We ran PW91 on ZrGeTiSiO8 (I-4m2) (at 10 GPa) and found that its volume per atom is 10.8 Å³ per atom. We ran revTPSS on Al3Rh (#221) and found that its volume per atom is 14.2 Å³ per atom. Experimentally, GaS (P63/mmc) has a volume of 21.57 Å³/atom (diffraction). We ran LDA on GaS (#166) and found that its volume per atom is 20.6 Å³ per atom. We ran GFN1-xTB (tight binding) on NiCo2Si6 (#139) (+1.6% biaxial strain in the (110) plane) and found that its volume per atom is 14.2 Å³ per atom. Experimentally, PbTiO3 (I4/m) has a volume of 14.65 Å³/atom (293 K, diffraction). We ran optB88-vdW on pre-perovskite PbTiO3 (I4/m) and found that its volume per atom is 15.1 Å³ per atom. When AlCuCoTa (#25) is calculated with GGA-PBEsol, the volume per atom is 13.4 Å³ per atom. We ran GGA-PBEsol on ZrSiC2 (#186) and found that its volume per atom is 13.2 Å³ per atom. We ran GGA-PBEsol on Pb2HfZrO6 (Fm-3m) and found that its volume per atom is 14.1 Å³ per atom.